DFT results

monoclinic copper niobium oxide CuNbO3 [C2/m], -1% biaxial strain in the (001) plane | HSE06 | volume: 14 Å³/atom; vs lab value: unstrained CuNbO3 (C2/m): volume 13.54 Å³/atom (diffraction)